trigonal ScNaTe2 in P-3m1, no. 164 was studied in r2SCAN, where its total magnetic moment per atom equals 0.00 μ_B/atom.

BaInGa in P63/mmc was studied in r2SCAN, where its heat of formation equals -0.57 eV/atom.

Within PBE, hexagonal VBaSe3 is found to have a heat of formation of -1.22 eV/atom.

Within r2SCAN, monoclinic Ru3Co5P4 in Pm, no. 6 is found to have a V/N of 11.4 Å³/atom.

Within r2SCAN, BeCl2 in I-43d is found to have a heat of formation of -1.62 eV/atom. Measurements on BeCl2 (phase not stated) find a formation enthalpy of -502 kJ/mol (298 K).

Mn2V3F12 in C2 was studied in r²SCAN+U (remark: the magnetic order is undecided), where its maximum local magnetic moment equals 4.14 μB, its saturation magnetisation μ_0M_s equals 0.00 T and its energetic preference for ferromagnetism over the lowest-lying alternative ordering equals -5 meV per magnetic atom.

AlB2-type LuB2 was studied in r2SCAN, where its shear modulus of elasticity equals 185.1 GPa and its tensile modulus equals 415 GPa.

cubic CuF3 in Pm-3m, no. 221 was studied in r2SCAN, where its maximum local magnetic moment equals 1.07 μB, its saturation magnetisation μ_0M_s equals 0.00 T and its energetic preference for ferromagnetism over the lowest-lying alternative ordering equals -326 meV per magnetic atom.

Within r2SCAN, Li2Pd in P63/mmc is found to have a V/N of 13.8 Å³/atom. In the lab, Li2Pd (P6/mmm) shows a volume of 14.09 Å³/atom (diffraction).

Sn5S2I6 in C2/m was studied in r²SCAN, on the structure from HSEsol, of the electrons alone, at long wavelengths, where its n_r2SCAN equals 2.887 and its r²SCAN-calculated refractive index anisotropy Δn equals 0.325.

rhombohedral BiLi5S4 in R-3m, no. 166 was studied in r²SCAN+D4, where its V/N equals 18.1 Å³/atom.

orthorhombic HgBaSe2 in Amm2, no. 38 (gap: HSE06, wavelength: 589, thickness: 500) was studied in an independent-particle absorption spectrum (r²SCAN+rVV10, shifted to HSE06's gap), where its theoretical absorption onset relative to the band gap equals 0.11 eV, its difference in optical absorption threshold between polarizations equals 0.11 eV, its α at λ = 589 nm equals 7.54 per μm, its theoretical maximum solar cell efficiency for a film 500 nm thick equals 20.0 %, its index of refraction n for 589 nm light equals 3.43 and its Δn at 589 nm equals 0.698.

Within HSE06, rhombohedral InF3 in R-3c, no. 167 is found to have a heat of formation of -2.66 eV/atom. As measured, it has a formation enthalpy of -1189.9 kJ/mol, or -3.0831 eV/atom (298 K).

Within r2SCAN, orthorhombic MnHfAs in Pnma, no. 62 is found to have a heat of formation of -0.76 eV/atom.

Within r2SCAN, Mn4AsTe3 in P-6m2 is found to have a V/N of 22.7 Å³/atom.

Within r²SCAN+rVV10, tetragonal InCd2CuS4 in I-42m, no. 121 is found to have a theoretical electronic band gap of 0.61 eV.

Within PBEsol, cubic Ca2Si in Fm-3m, no. 225 is found to have a density of 2.02 g/cm^3. Experimentally, Ca2Si (PbCl2 type, Pnma) has a density of 2.17 g/cm³.

Within r2SCAN, hexagonal Ca2BaF6 in P6_3/mcm, no. 193 is found to have a total magnetic moment per atom of 0.00 μ_B/atom.

Within r²SCAN+U, monoclinic V4O7 in P2_1/c, no. 14 is found to have a heat of formation of -2.42 eV/atom. Experimentally, V4O7 (P-1) has a formation enthalpy of -631 kcal/mol (298 K).

Within r2SCAN, orthorhombic Co2YB6 in Cmmm, no. 65 is found to have a theoretical electronic band gap of 0.00 eV.

Within PBE linear response, mean field, CrSbS3 in Pnma (transition: Curie) is found to have a mean-field TC from linear-response exchange parameters of 172 K.

rhombohedral CuLu3O5 in R3m, no. 160 was studied in HSE06, where its theoretical electronic band gap equals 3.76 eV.

rhombohedral H3OCoCl3 in R3c, no. 161 was studied in r2SCAN, where its energetic preference for ferromagnetism over the lowest-lying alternative ordering equals -89.6 meV per magnetic atom.

cubic Ar2LaMoF6 in Fm-3m, no. 225 was studied in r²SCAN+U, where its maximum local magnetic moment equals 1.78 μB, its saturation magnetisation μ_0M_s equals 0.00 T and its energetic preference for ferromagnetism over the lowest-lying alternative ordering equals -1 meV per magnetic atom.

Hf2Pd in I4/mcm was studied in PBE, where its density equals 12.91 g/cm^3, its decomposition energy (negative if stable) equals 70 meV atom⁻¹, its cohesion energy equals 5.95 eV/atom and its density of states at the Fermi level equals 0.95 per eV per atom.

hexagonal NbNaN2 in P6_3/mmc, no. 194 was studied in r2SCAN, where its heat of formation equals -0.97 eV/atom.

Within PBE, orthorhombic AlGd3O6 in Cmc2_1, no. 36 is found to have a maximum local magnetic moment of 6.80 μB, a saturation magnetisation μ_0M_s of 0.00 T and an energetic preference for ferromagnetism over the lowest-lying alternative ordering of -6 meV per magnetic atom.

Within PBE, orthorhombic ZrSiH in Cmcm, no. 63 is found to have a bulk elastic modulus of 131 GPa.

Within PBE, RbClO4 in F-43m is found to have a density of 2.23 g/cm^3, a decomposition energy (negative if stable) of 96 meV atom⁻¹ and a cohesion energy of 3.02 eV/atom. As measured, RbClO4 (Pnma) has a density of 3.01 g/cm³.

rhombohedral FeNiBa2O6 in R-3m, no. 166 was studied in r2SCAN, where its heat of formation equals -2.11 eV/atom.

Within r2SCAN, tetragonal ZnAu2CaSi in P4/nmm, no. 129 is found to have a shear modulus of elasticity of 23 GPa and a tensile modulus of 63 GPa.

Lu3RhO6 in R-3 was studied in r²SCAN+rVV10, where its total magnetic moment per atom equals 0.00 μ_B/atom.